## cubic ScF3
revPBE results
electronic permittivity: 2.21

## griceite (LiF)
PBE0 results
electronic permittivity: 1.96
measured: electronic permittivity 1.9 (cubic)

## wurtzite GaN (P63mc)
DFT-PBE results
electronic permittivity: 6.01
measured: electronic permittivity 5.5

## lithium gallium oxide (LiGaO2) (Pna21, orthorhombic)
HSEsol results
electronic permittivity: 3.00
measured: electronic permittivity 3.017 (along c, ellipsometry)